DFT results

ordered In0.25Al0.75P0.25As0.75 (Pmm2, #25)
functional: HSE06
calculated lowest direct bandgap: 1.988 eV

ordered FrZn0.5Cd0.5As (P-6m2, #187), ε_biax = +1.5% in the (0001) plane
functional: HSEsol+SOC
remark: doubtful: the gap is so narrow that the bands may be crossed or inverted
calculated lowest direct bandgap: 0.021 eV

C14H16N2Se6 (P-1), at 4 GPa
functional: HISS
calculated lowest direct bandgap: 1.758 eV

cubic CsPbCl3 (Pm-3m, #221), biaxially strained by -3% in the (001) plane, cell otherwise fixed
functional: SCAN
calculated lowest direct bandgap: 1.852 eV

ordered MgAl1.5Ga0.5O4 (R-3m, #166)
functional: HSE06
calculated lowest direct bandgap: 6.464 eV

rocksalt KBr, +3% [111] uniaxial strain
functional: GW (G0W0@r2SCAN)
calculated lowest direct bandgap: 7.300 eV
lab value: unstrained KBr (Fm-3m): band gap 7.4 eV

In5B2P5As2 (Imm2, #44)
functional: HSE06
calculated lowest direct bandgap: 0.533 eV

Ag2CdSiSe3Te (Cm), at 0.5 GPa
functional: PBEsol+D3(BJ)
calculated lowest direct bandgap: 0.260 eV

In2AlP2As (Cm, #8)
functional: r²SCAN
calculated lowest direct bandgap: 1.384 eV

BSeS (P-1, #2)
functional: DD-RSH-CAM
calculated lowest direct bandgap: 3.615 eV

C12H4F4Br2O2 (P-1, #2)
functional: HSE06+D3(BJ)
calculated lowest direct bandgap: 2.424 eV
directional harmonic mean hole mass ⟨1/m_h*⟩⁻¹: 2.333 mₑ

r-BN (R3m, #160), under 1.5 GPa pressure
functional: optB88-vdW
calculated lowest direct bandgap: 4.776 eV
lab value: BN (hexagonal (h-BN), P63/mmc): smallest direct gap 6.4 eV (film, 300 K, photocurrent spectroscopy)

ordered Sn0.5Ge0.5Se0.25Te0.75 (Cm, #8)
functional: HSE06@PBE
calculated lowest direct bandgap: 0.745 eV

WGeO4 (Pnna, #52), ε_biax = +1% in the (001) plane
functional: HSE06
calculated lowest direct bandgap: 2.091 eV

HgZn3S4 (P3m1), +2% biaxial strain in the (0001) plane
functional: MN12-SX
calculated lowest direct bandgap: 1.777 eV
directional harmonic mean hole mass ⟨1/m_h*⟩⁻¹: 0.499 mₑ

BaNiF6 (R-3m)
functional: HSE06
calculated lowest direct bandgap: 3.972 eV
directional harmonic mean hole mass ⟨1/m_h*⟩⁻¹: 3.353 mₑ

NaNbI5Cl (P1)
functional: GW (G0W0@r2SCAN)
calculated lowest direct bandgap: 1.552 eV

Lu3NbO7 (Pnma, #62)
functional: LDA
calculated lowest direct bandgap: 2.801 eV
lab value: Lu3NbO7 (alloy, Fm-3m): band gap 3.8 eV (absorption edge in optical transmission)

Li5PTe (P4/mmm, #123)
functional: HSE12
calculated lowest direct bandgap: 2.632 eV

InSbSe3 (Cmc21)
functional: rev-vdW-DF2
calculated lowest direct bandgap: 0.880 eV
lab value: InSbSe3 (Pnma): band gap 0.92 eV (optical measurement)

C10H10Au2Cl2N2S2 (P-1, #2)
functional: HSE06+D3
calculated lowest direct bandgap: 3.124 eV

PdSnF6 (R-3m)
functional: HSE06
calculated lowest direct bandgap: 2.866 eV
directional harmonic mean hole mass ⟨1/m_h*⟩⁻¹: 1.837 mₑ

C5FeO5 (C2/c, #15), ε_biax = -1.2% in the (100) plane
functional: rVV10
calculated lowest direct bandgap: 3.383 eV

Se2S (P21, #4), ε_biax = -3.6% in the (001) plane
functional: HSE06+D3
calculated lowest direct bandgap: 2.427 eV
directional harmonic mean hole mass ⟨1/m_h*⟩⁻¹: 1.141 mₑ
elastic strain energy: 3.445 meV per atom
avg. in-plane stress (+ = tension): -0.503 GPa